Mn2SiO6 [P42/mnm] by r²SCAN+U => computed bandgap 1.0 eV
Ti5Co8Ir2In5 [I4/m] by r2SCAN meta-GGA => computed bandgap 0.0 eV
RhTi4N3 [R-3m] by r2SCAN meta-GGA => computed bandgap 0.0 eV
AgCuFeAlTe4 [Pmm2] by HSE06 hybrid DFT => computed bandgap 0.9 eV
SrIn2RuO6 [P6_3] by r2SCAN meta-GGA => computed bandgap 0.3 eV
Ga2SbAs [I-42d] by G0W0 with spin-orbit coupling => computed bandgap 0.9 eV; vs measured: GaAs0.5Sb0.5 (alloy, F-43m): band gap = 0.81 eV
AlSiCN [P3m1] by r2SCAN meta-GGA => computed bandgap 3.9 eV
AlBN2 [I-42d] by HSE06 hybrid DFT => computed bandgap 4.2 eV
GeO2 (germania) [Fd-3m] by r2SCAN meta-GGA => computed bandgap 3.8 eV; vs measured: GeO2 (rutile, P42/mnm): band gap = 4.68 eV (10 K, optical absorption)
MnFeIr4Al2 [P4/mmm] by r2SCAN meta-GGA => computed bandgap 0.0 eV
Pt3Zn5Sn2 [R-3m] by r2SCAN meta-GGA => computed bandgap 0.0 eV
AlReO4 [I41md] by HSE06 hybrid DFT => computed bandgap 0.1 eV